Q: What does DFT (PBEsol) give for cubic perovskite SrNbO₃ (biaxially strained by -1.5% in the (001) plane)?
A: The density of states within about 0.2 eV of the Fermi energy is 0.228 states/eV per atom, the strain energy is 7.585 meV atom⁻¹ and the mean biaxial stress (tension positive) is -6.542 GPa.

Q: What does DFT (PBEsol) give for rhombohedral MnFeCo₃Ni₃ (space group R3̄m) (+1.5% (0001) biaxial strain, out-of-plane dimension fixed)?
A: The density of states within about 0.2 eV of the Fermi energy is 1.182 states/eV per atom, the degree of spin polarisation around E_F is -19.38 %, the maximum local spin moment is 2.761 μ_B and the mean biaxial stress (tension positive) is 7.119 GPa.

Q: What does PBE+D3(BJ) give for monoclinic SnSSe (space group Cm) (biaxially strained by -2.4% in the (100) plane)?
A: The d_max from Sn to its first coordination shell is 2.715 Å and the ε_⊥ (normal to the (100) plane) is 2.261 %.

Task: estimate the r2SCAN meta-GGA result for tetragonal Ni₅Au₃ (space group I4/mmm) (remark: doubtful: it includes the strain energy of another functional's geometry).
Answer: ΔH_f 0.2 eV/atom

Task: estimate the PW91 result for otavite (CdCO3) (space group R-3c).
Answer: calculated minimum direct energy gap 3.548 eV

Task: estimate the MACE-MPA-0 (machine-learned potential) result for monoclinic BaSrSb₄O₁₂ (space group P2/m) (uniaxial strain ∥ [100]: +1.5%).
Answer: V/N 16 Å³ per atom

Q: What does DFT (PBE) give for a 2D sheet of Cu₂ReBr₆?
A: The calculated band gap is 0.5 eV.

Q: What does DFT (PBE) give for cubic Li₂PtCd (space group F4̄3m) (remark: without LO-TO splitting)?
A: The top zone-centre optical mode is 349 cm^-1.

Q: What does DFT-LDA give for 2H-CuScO2 (space group P63/mmc)?
A: The softest optical mode frequency at q = 0 (negative if unstable) is 48.74 cm^-1.

Task: estimate the MACE-MPA-0 (machine-learned potential) result for tetragonal KCoF₃ (potassium cobalt fluoride) (space group P4/mmm).
Answer: V/N 14 Å³ per atom
As measured, KCoF3 (Pm-3m) has a volume of 13.49 Å³/atom (diffraction).

Task: estimate the PET-OMAD-S (machine-learned potential) result for Hf2Zr3C5 (space group R-3m) (-1% uniaxial strain along [1-100]).
Answer: V/N 12 Å³ per atom

Task: estimate the HSE06@PBE result for a sheet of Ge2SSe (-1% biaxial strain in its plane) (remark: doubtful: the step to a band edge, which was taken from another method's bands, may not hold here).
Answer: ionization potential (IP) 4.3 eV

Task: estimate the PET-OMat-S (machine-learned potential) result for orthorhombic CrMoN₂ (space group Pmm2) (biaxially strained by +2% in the (001) plane).
Answer: strain energy 15.23 meV atom⁻¹ and mean biaxial stress (tension positive) 12.77 GPa

Task: estimate the PET-MAD-S 1.6 (machine-learned potential) result for tetragonal Bi₂O₂Se (bismuth oxyselenide) (space group I4/mmm).
Answer: V/N 19 Å³ per atom
As measured, Bi2O2Se (I4/mmm) has a volume of 18.49 Å³/atom (diffraction).

Q: What does optB88-vdW give for La2MoSbSe2 (space group P-4m2) (on the lattice of La2MoSbTe2)?
A: The density of states within about 0.2 eV of the Fermi energy is 0.946 states/eV per atom.

Task: estimate the PBE+D3(BJ) result for rhombohedral Bi₂Sb₂S₃Se₃ (space group R3m) (P = 1 GPa).
Answer: V/N 25 Å³ per atom

Q: What does r2SCAN meta-GGA give for Ga4N3P (space group P3m1) (on the lattice of Al4N3P)?
A: The calculated band gap is 0.0 eV.

Task: estimate the DFT (PBEsol) result for zinc-blende aluminum phosphide.
Answer: average electronic part of the relative permittivity 8.321, long-wavelength index of refraction (isotropic average) 2.885 and extraordinary minus ordinary refractive index 0.000
Experimentally, it has an electronic permittivity of 7.54 and a refractive index of 3 (zincblende, 298 K).

Task: estimate the SevenNet-l3i5 (machine-learned potential) result for trigonal HgZnSeTe (space group P3m1).
Answer: V/N 30 Å³ per atom

Task: estimate the MACE-MPA-0 (machine-learned potential) result for HfGeO4 (space group P-421m) (+1.2% biaxial strain in the (001) plane).
Answer: V/N 11 Å³ per atom
In experiments on unstrained HfGeO4 (I41/a), the volume is 10.34 Å³/atom (diffraction).

Q: What does GFN1-xTB (tight binding) give for TaWMo2S8 (space group Imm2) (+3.6% biaxial strain in the (010) plane, other dimensions held)?
A: The density of states within about 0.4 eV of the Fermi energy is 0.303 states/eV per atom.

Q: What does DFT (PBE) give for CdZnS2 (space group P3m1) (-2.4% uniaxial strain along [0001])?
A: The V/N is 23 Å³ per atom.

Task: estimate the PBE+D3(BJ) result for SnGe (space group I-4m2).
Answer: calculated band gap 0.0 eV

Task: estimate the r2SCAN+rVV10 result for TiNbGe4 (space group F222).
Answer: density of states within about 0.2 eV of the Fermi energy 0.340 states/eV per atom

Task: estimate the RPBE result for tetragonal Pb₂RuNbO₆ (space group I4/m).
Answer: density of states within about 0.2 eV of the Fermi energy 0.327 states/eV per atom, degree of spin polarisation around E_F -79.23 % and maximum local spin moment 0.748 μ_B

Task: estimate the DFT (PBEsol) result for TaNbS5 (space group Amm2).
Answer: unit cell dimension a 4.726 Å, b lattice parameter 4.858 Å, cell parameter along the c axis 14.52 Å, density ρ 4.324 g/cm^3 and mean distance to the closest neighbouring atom 2.372 Å

Q: What does LAK give for hexagonal WSnS₄ (space group P6̄m2)?
A: The calculated band gap is 0.2 eV.

Q: What does PBE+U give for orthorhombic KScSn₂O₆ (space group Pmm2) (remark: doubtful)?
A: The hole effective mass m_h* harmonically averaged over directions is 2.829 m0.

Task: estimate the PET-OMat-S (machine-learned potential) result for tetragonal Ga₃Al (space group I4/mmm) (P = 8 GPa) (remark: without LO-TO splitting).
Answer: top zone-centre optical mode 231 cm^-1

Task: estimate the HSE06 hybrid DFT result for hexagonal TiO₂ (titanium dioxide) (space group P6₂22) (biaxially strained by -3% in the (112̄0) plane).
Answer: calculated minimum direct energy gap 5.279 eV
Experiment gives unstrained TiO2 (anatase, I41/amd) a smallest direct gap of 3.5 eV.

Task: estimate the PET-OMat-S (machine-learned potential) result for trigonal HgZnS₂ (space group P3m1) (biaxially strained by +2% in the (112̄0) plane).
Answer: strain energy 5.586 meV atom⁻¹ and mean biaxial stress (tension positive) 1.901 GPa

Task: estimate the DFT (PBEsol) result for wurtzite lithium chloride (uniaxial strain ∥ [0001]: -0.8%).
Answer: average electronic part of the relative permittivity 2.496
When unstrained LiCl (phase not stated) is measured, the electronic permittivity is 2.78 (4 K).